{"compound": "Pb2GaVO6", "space_group": "P4/mmm", "system": "on the lattice of Pb2GaNbO6", "method": "DFT (PBE)", "remark": "doubtful: the gap is so narrow that the bands may be crossed or inverted", "calculated min. direct gap [eV]": 0.099}
{"compound": "MgSiAs2O8", "space_group": "Amm2", "system": "+1% uniaxial strain along [010]", "method": "DFT (PBEsol)", "calculated min. direct gap [eV]": 2.093}
{"compound": "ordered Ge₀.₂Si₀.₈C", "space_group": "I4̄, tetragonal", "method": "AM05", "calculated min. direct gap [eV]": 1.976}
{"compound": "CsI₃Pb", "space_group": "Amm2, orthorhombic", "method": "PBE0@PBE", "calculated min. direct gap [eV]": 2.589}
{"compound": "AlBiO₄", "space_group": "P3₁21, trigonal", "method": "mBJ", "calculated min. direct gap [eV]": 2.732}
{"compound": "AsIZn₂", "space_group": "R3m, rhombohedral", "system": "+2% biaxial strain parallel to (0001), zero out-of-plane strain", "method": "DFT (PBEsol)", "calculated min. direct gap [eV]": 0.231}
{"compound": "ordered Ba₀.₅Sr₀.₅TiO₃", "space_group": "Pm, monoclinic", "system": "external pressure of 3 GPa", "measured": "Ba0.5Sr0.5TiO3 (alloy, Pm-3m): smallest direct gap = 3.96 eV (film, optical transmittance)", "method": "rSCAN", "calculated min. direct gap [eV]": 2.649}
{"compound": "Ga₂Ge₂O₅", "space_group": "P3̄m1, trigonal", "method": "HSE06@PBE", "calculated min. direct gap [eV]": 1.747}
{"compound": "La₂O₅Ti", "space_group": "Pnma, orthorhombic", "system": "+2.4% uniaxial strain parallel to [100]", "method": "r2SCANh", "calculated min. direct gap [eV]": 4.870}
{"compound": "O₄PV", "space_group": "I4₁/a, tetragonal", "method": "hybrid DFT (HSE06)", "remark": "doubtful", "calculated min. direct gap [eV]": 2.166}
{"compound": "GaLiP₂Sr", "space_group": "I4̄m2, tetragonal", "system": "+2% axial strain along [110] at fixed cross-section", "method": "GW (G0W0@PBE)", "calculated min. direct gap [eV]": 1.388}
{"compound": "8H-SZn", "space_group": "P6₃mc, hexagonal", "system": "+3% uniaxial strain parallel to [0001]", "measured": "unstrained SZn (8H, P63mc): band gap = 3.83 eV", "method": "PBE+D3(BJ)", "calculated min. direct gap [eV]": 1.869}
{"compound": "ordered In₀.₅Ga₀.₅O", "space_group": "R3m, rhombohedral", "method": "HSE06@PBE", "calculated min. direct gap [eV]": 0.589}
{"compound": "H₂HgO₄Si", "space_group": "Pm, monoclinic", "method": "hybrid DFT (HSE06)", "calculated min. direct gap [eV]": 2.729}
{"compound": "WZ InP", "system": "+2% axial strain along [0001] at fixed cross-section", "measured": "InP (P63mc): band gap = 1.42 eV (nanostructure, 300 K, photoluminescence)", "method": "GW (G0W0@PBE)", "calculated min. direct gap [eV]": 0.924}
{"compound": "ZrS2", "space_group": "P21/c", "method": "DFT (PBE)", "calculated min. direct gap [eV]": 1.003}
{"compound": "ordered MoSSe₀.₂₅Te₀.₇₅", "space_group": "Pm, monoclinic", "system": "+1% (001) biaxial strain", "method": "PBE0@PBE", "calculated min. direct gap [eV]": 2.188}
{"compound": "InVO4", "space_group": "I41/a", "method": "DFT (PBE)", "calculated min. direct gap [eV]": 1.728}
{"compound": "zinc blende Si₀.₅Ge₀.₅", "space_group": "F4̄3m, cubic", "system": "+2.4% biaxial strain parallel to (110), zero out-of-plane strain", "method": "DFT (LDA)", "calculated min. direct gap [eV]": 0.482}
{"compound": "GeBi2Se2Te2", "system": "sheet", "method": "DFT (LDA)", "calculated min. direct gap [eV]": 0.432}
{"compound": "SSeSn", "space_group": "P3̄m1, trigonal", "method": "GW (G0W0@PBE)", "calculated min. direct gap [eV]": 1.711}
{"compound": "ordered GeSe₀.₅Te₀.₅", "space_group": "Cm, monoclinic", "system": "applied [100]–[010] shear of +3.6%", "method": "HSE06@PBE", "remark": "doubtful: a label or description may not fit the structure that was computed", "calculated min. direct gap [eV]": 0.927}
{"compound": "6H-SiC", "space_group": "P63mc", "system": "started as P63mc (form 2)", "measured": "SiC (3C, F-43m): smallest direct gap = 6.0 eV (298 K)", "method": "PBE+D3(BJ)", "calculated min. direct gap [eV]": 3.121}
{"compound": "ordered Y₃In₀.₅Al₀.₅N₄", "space_group": "C2/m, monoclinic", "system": "+1.5% uniaxial strain parallel to [100]", "method": "HSE06+D3(BJ)-ATM", "calculated min. direct gap [eV]": 1.752}
{"compound": "AlB₃N₄", "space_group": "Pm, monoclinic", "system": "-2% uniaxial strain parallel to [100]", "method": "GW (G0W0@PBEsol)", "calculated min. direct gap [eV]": 4.939}
{"compound": "O₅SbTa", "space_group": "Pm, monoclinic", "system": "-1.6% (100) biaxial strain", "method": "HSE06@PBE", "calculated min. direct gap [eV]": 4.396}
{"compound": "ordered Hf₀.₅Ti₀.₅O₂", "space_group": "P4̄2₁m, tetragonal", "method": "B3LYP", "calculated min. direct gap [eV]": 4.215}
{"compound": "wurtzite SeZn", "space_group": "P6₃mc, hexagonal", "system": "+1.2% (101̄0) biaxial strain", "measured": "unstrained SeZn (wurtzite, P63mc): band gap = 2.8 eV (0 K, direct)", "method": "DFT (r2SCAN)", "calculated min. direct gap [eV]": 1.618}
{"compound": "InGaSSe", "space_group": "P-6m2", "method": "optB88-vdW", "calculated min. direct gap [eV]": 0.533}
{"compound": "ordered PbZr₀.₅Ti₀.₅O₃", "space_group": "P4mm, tetragonal", "system": "-0.75% uniaxial strain parallel to [100]", "method": "DFT (PBEsol)", "calculated min. direct gap [eV]": 2.071}
{"compound": "ordered Ge₀.₂₅Si₀.₇₅", "space_group": "R3m, rhombohedral", "method": "DFT (PBEsol)", "calculated min. direct gap [eV]": 1.041}
{"compound": "GeS", "system": "free-standing 2D crystal", "method": "DFT (PBEsol)", "remark": "doubtful: it relaxed to a cell whose proportions differ from the given one's by over 8%", "calculated min. direct gap [eV]": 1.372}